Calculated properties

DFT (PBE) predicts that Y2Sc2AlIn3N8 [P2] (-0.75% uniaxial strain along [001]) has an energy relative to the unstrained cell of 0.622 meV/atom and a uniaxial stress, positive in tension of -2.100 GPa.
DFT (PBE) gives intermetallic Ca6NiAu7 [R-3] a magnetic moment of 0.00 μB per atom.
hybrid DFT (HSE06) predicts that ZrTiO4 [Cmmm] has a computed band gap of 3.59 eV. In the lab, ZrTiO4 (alloy, Pbcn) shows a band gap of 3.65 eV (diffuse reflectance at room temperature).
DFT (r2SCAN) predicts that Ta4O5S5 [P-1] has a density of states within about 0.4 eV of the Fermi level of 0.161 states/eV per atom.